* BeCd4SeTe4 (Imm2): r2SCAN formation energy per atom -0.54 eV atom⁻¹
* cubic Ti₃Te (No. 221): LDA formation energy per atom -0.37 eV atom⁻¹
* hexagonal Cd₂Al (No. 189): PET-OMAD-S (machine-learned potential) formation energy per atom 0.12 eV atom⁻¹
* orthorhombic yttrium orthotantalate (No. 36): r²SCAN+rVV10 (remark: doubtful: it includes the strain energy of another functional's geometry) formation energy per atom -3.52 eV atom⁻¹; vs expt.: YTaO4 (M' monoclinic, P2/c): formation enthalpy -2067 kJ/mol (powder, 298 K, oxide melt solution calorimetry with literature oxide enthalpies)
* AuGeP (R3m): PBEsol formation energy per atom 0.20 eV atom⁻¹
* tetragonal GaAl₆As₇ (No. 119): r²SCAN+rVV10 formation energy per atom -0.58 eV atom⁻¹
* Zn2NF (I41/amd): PET-MAD-S 1.6 (machine-learned potential) formation energy per atom -0.96 eV atom⁻¹
* orthorhombic Fr₄BiAsN₄ (No. 42): HSE06 (remark: doubtful: it includes the strain energy of another functional's geometry) formation energy per atom 0.09 eV atom⁻¹
* cubic ScAu₂Cd (No. 225): HSE06 (remark: doubtful: it includes the strain energy of another functional's geometry) formation energy per atom -0.62 eV atom⁻¹
* orthorhombic Zr₃Mo (No. 71): PET-MAD-S 1.6 (machine-learned potential) formation energy per atom -0.02 eV atom⁻¹
* HgBe3S3Se (R3m): PBEsol formation energy per atom -0.73 eV atom⁻¹
* tetragonal Ca₂AgAl₇ (No. 115): PBEsol formation energy per atom -0.23 eV atom⁻¹